Computed values

r2SCAN+rVV10 run on Rb2AuBr5 (I4mm) finished: computed bandgap = 1.06 eV
DFT-HSE06 run on tetragonal Sc2AsP (P4/mmm) finished: computed bandgap = 0.00 eV
DFT-HSE06 run on RbNbS6 (Cc) finished: computed bandgap = 2.65 eV
DFT-r2SCAN run on monoclinic Hf2(PO4)2(SO4) (Cc) finished: computed bandgap = 5.66 eV
DFT-HSE06 run on monoclinic C9H10F6O5 (P2_1) finished: computed bandgap = 6.60 eV
DFT-HSE06 run on Ca(O2)Cl2 (C2/m) finished: computed bandgap = 5.05 eV
DFT-HSE06 run on cubic Cs4CaCd3F12 (Im-3m) finished: computed bandgap = 6.00 eV
DFT-HSE06 run on C9H17CoN6 (P-1) finished: computed bandgap = 5.73 eV
DFT-HSE06 run on hexagonal Li8SiO6 (P6_3cm) finished: computed bandgap = 6.46 eV
DFT-HSE06 run on monoclinic HfZrTiPd4P4 (Pm) finished: computed bandgap = 0.00 eV
DFT-HSE06 run on orthorhombic Sr2FeO3 (Immm) finished: computed bandgap = 2.50 eV
DFT-HSE06 run on monoclinic CsNaAgAs (P2_1/m) finished: computed bandgap = 1.38 eV
DFT-HSE06 run on orthorhombic MnP3O9 (Pccn) finished: computed bandgap = 3.14 eV
DFT-HSE06 run on monoclinic KCdMnBr5 (C2/c) finished: computed bandgap = 3.84 eV
DFT-HSE06 run on triclinic Li5Ni4MnO10 (P-1) finished: computed bandgap = 1.74 eV
DFT-HSE06 run on rhombohedral Li2MnSnCl6 (R3) finished: computed bandgap = 4.24 eV
DFT-HSE06 run on hexagonal Ba3Cr2WO9 (P6_3/mmc) finished: computed bandgap = 3.28 eV
DFT-HSE06 run on NbSbO4 (Cm) finished: computed bandgap = 3.57 eV [measured: NbSbO4 (Pna21): band gap 3.1 eV (powder, diffuse reflectance)]
DFT-r2SCAN run on Li4AlIrO6 (C2) finished: computed bandgap = 0.00 eV
r2SCAN+rVV10 run on monoclinic Rb2UPuS4 (P2/m) finished: computed bandgap = 0.00 eV
DFT-HSE06 run on triclinic C4H20Cl4CoN2O4 (P-1) finished: computed bandgap = 4.85 eV
DFT-HSE06 run on monoclinic K2NpI4Cl2 (C2/m) finished: computed bandgap = 2.24 eV
DFT-HSE06 run on hexagonal BaCdOSe (P6_3mc) finished: computed bandgap = 2.66 eV
DFT-HSE06 run on AgCrHfSe4 (Imma) finished: computed bandgap = 1.18 eV